Simulation summary

PbGeP$_{2}$ (#156); RPBE+D3; volume: 28.2 Å³ per atom
Li$_{2}$MgNb$_{2}$O$_{7}$ (#139); PBE (remark: doubtful); hole mass (harmonic mean over directions): 2.179 m_e
beta-Si$_{3}$N$_{4}$ (#176); MACE-MPA-0+D3(BJ) (machine-learned potential); formation energy: -1.29 eV per atom; vs expt.: formation enthalpy = -828 kJ/mol (powder, 298.15 K, fluorine combustion calorimetry)
PtS (#131), under biaxial strain of +2% in the (001) plane; HSE06@PBE; calculated band gap: 1.69 eV; vs expt.: PtS (tetragonal, B17, P42/mmc): band gap = 0.64 eV (polycrystal, thermal gap, p-type)
D023-ZrGa$_{3}$ (#139); PBEsol; formation energy: -0.55 eV per atom
Pb$_{6}$SnS$_{7}$ (#148), under uniaxial strain of -2% in the [11$\bar{2}$0] direction; PET-OMAD-S (machine-learned potential); volume: 25.3 Å³ per atom
HgZnSe$_{2}$ (#186); PBE; formation energy: -0.45 eV per atom
NaLiS$_{2}$ (#187); PBE; electron effective mass: 0.54 electron masses
WTeO$_{6}$ (#123), pressure: 15 GPa; PBEsol; volume: 12.8 Å³ per atom
Pb5C3Ge2 (R3m); PET-OMAD-S (machine-learned potential); lowest optical phonon at the zone centre (negative if imaginary): 22.32 cm⁻¹
Sb$_{2}$O$_{5}$ (#14); r2SCAN; mean distance from the Sb site to its first shell of neighbours: 1.934 Å
YTl$_{3}$ (#221), fixed YIn$_{3}$ cell; r2SCAN (remark: doubtful); mean Fermi velocity: 7.830 10⁵ m/s
WTiS$_{3}$Se (#156), pressure: 4.5 GPa; r2SCAN+rVV10; density of states within about 0.2 eV of the Fermi level: 0.256 states/eV per atom
cubic RbGeI$_{3}$; PBEsol; volume: 40.0 Å³ per atom; vs expt.: volume = 43.07 Å³/atom (diffraction)
CdZnTe2 (P-4m2), -2.4% biaxial strain in the (110) plane; PET-OMat-S (machine-learned potential) (remark: without LO-TO splitting); highest zone-center phonon: 166 cm⁻¹
In$_{2}$Ga$_{3}$AlN$_{6}$ (#8); GFN1-xTB (tight binding); bulk modulus: 91 GPa
Ta$_{2}$CoNiSi$_{2}$ (#160); PBEsol; volume: 14.6 Å³ per atom
MoSeTe (#156); PBE+D3(BJ); calculated band gap: 0.39 eV
TaNbO5 (Pmm2), +1.2% shear strain between [100] and [010]; PBEsol; energy relative to the unstrained cell: 0.129 meV/atom; shear stress: 0.245 GPa
InGaSe2, sheet, -0.75% biaxial strain in its plane; HSE06+D3(BJ); calculated band gap: 2.71 eV
ZnGeN$_{2}$ (#160), shear strain of +0.75% between the [11$\bar{2}$0] and [1$\bar{1}$00] directions; PBE; energy relative to the unstrained cell: 0.151 meV/atom; shear stress: 0.570 GPa
cubic VC; LDA; elastic constant C44: 199.0 GPa; Poisson's ratio (Hill average): 0.222; longitudinal speed of sound in a polycrystal: 10.34 km/s; transverse speed of sound in a polycrystal: 6.186 km/s; elastic Debye temperature: 993.6 K; vs expt.: Poisson's ratio = 0.22 (cubic)
BaPd$_{2}$PAs (#99), shear strain of +4.5% between the [001] and [100] directions; revPBE; density of states within about 0.2 eV of the Fermi level: 0.363 states/eV per atom
GeSi$_{5}$N$_{8}$ (#6), under biaxial strain of -2.4% in the (100) plane; r2SCAN; calculated smallest direct gap: 5.048 eV